DFT results

HSE06 run on ScInGa2O6 in Cm finished: calculated maximum bandgap in the neighbourhood of the Fermi energy = 3.821 eV, calculated E_gap (HOMO-LUMO) = 3.821 eV
LDA run on Cd2HgZn3S6 in P3m1, Ga incorporated on the Zn sublattice (site 1 of 3), 1 in 12 finished: calculated maximum bandgap in the neighbourhood of the Fermi energy = 0.487 eV, calculated E_gap (HOMO-LUMO) = 0.000 eV
HSE06 run on Zn3Ta2O8 in C2/c, Cu substituting for Zn (site 2 of 2), 1 in 6 (remark: doubtful) finished: calculated maximum bandgap in the neighbourhood of the Fermi energy = 3.396 eV; vs observed: undoped Zn3Ta2O8 (C2/c): band gap 4.5 eV (powder, UV-Vis diffuse reflectance)
HSE06 run on tetragonal PbTiO3 in P4mm, Se incorporated on the Ti sublattice, 1 in 8 finished: calculated maximum bandgap in the neighbourhood of the Fermi energy = 3.376 eV, calculated E_gap (HOMO-LUMO) = 3.376 eV